Formula & Space group & Theory & Volume per atom [A^3/atom] & experiment \\
\hline
BaAg3Te3 & P63/m & r2SCAN & 34.4 & - \\
Ba$_{9}$Sc$_{2}$Si$_{6}$O$_{24}$ & R$\bar{3}$, No. 148 & r2SCAN & 15.1 & - \\
Ag$_{3}$InGa$_{2}$Se$_{6}$ & I$\bar{4}$, No. 82 & HSE06+D3 & 24.9 & - \\
ZrCuSiAs-type LaZnAsO & P4/nmm & r2SCAN & 19.1 & - \\
CaMgGe & Pnma, No. 62 & r2SCAN & 23.1 & - \\
RbK15Bi8Cl40 & P1 & HSEsol & 27.1 & - \\
ThPdAl & P$\bar{6}$2m, No. 189 & LDA & 20.3 & - \\
Ti$_{6}$O$_{2}$N & P$\bar{3}$1m, No. 162 & r2SCAN & 12.1 & - \\
RbSr$_{23}$Zr$_{4}$O$_{32}$ & Cmmm, No. 65 & r2SCAN0 & 17.3 & - \\
Ho$_{4}$Ge$_{5}$Si$_{2}$ & P2/m, No. 10 & r2SCAN & 20.4 & - \\
Ag$_{16}$Cd$_{7}$SnSi$_{8}$S$_{32}$ & Cm, No. 8 & HSEsol & 21.8 & - \\
UCu$_{4}$Si$_{2}$ & Pnnm, No. 58 & r2SCAN & 14.7 & - \\
Y$_{2}$N & R$\bar{3}$m, No. 166 & r2SCAN+rVV10 & 20.9 & - \\
V3WAl2C2 & P3m1 & r2SCAN & 12.2 & - \\
Ga$_{2}$SiSe & I$\bar{4}$2d, No. 122 & r2SCAN+rVV10 & 22.9 & - \\
Ba2Au3Sn & Pmm2 & r2SCAN+rVV10 & 28.7 & - \\
Ni$_{2}$CoV$_{3}$(PO$_{4}$)$_{6}$ & R3, No. 146 & r2SCAN+U & 11.7 & - \\
K$_{2}$P$_{3}$ & Fmmm, No. 69 & r2SCAN+rVV10 & 27.9 & - \\
Ag$_{4}$HgGe$_{2}$S$_{7}$ & Cc, No. 9 & HSE06 & 23.1 & volume 22.32 Å³/atom (diffraction) \\
BiSnSe$_{2}$I & Pnma, No. 62 & r2SCAN+rVV10 & 32.3 & - \\
Tl$_{23}$CuMg$_{4}$Cl$_{32}$ & Cmmm, No. 65 & HSEsol & 32.5 & - \\
Mn$_{6}$Au(P$_{3}$O$_{10}$)(P$_{2}$O$_{7}$)$_{2}$ & P2$_{1}$/m, No. 11 & r2SCAN+U & 12.3 & - \\
ZnGa$_{2}$GeAs$_{4}$ & I$\bar{4}$2m, No. 121 & r2SCAN+rVV10 & 22.4 & - \\
Sr$_{15}$Ni$_{16}$MoO$_{48}$ & P1, No. 1 & r2SCAN+U & 12.0 & - \\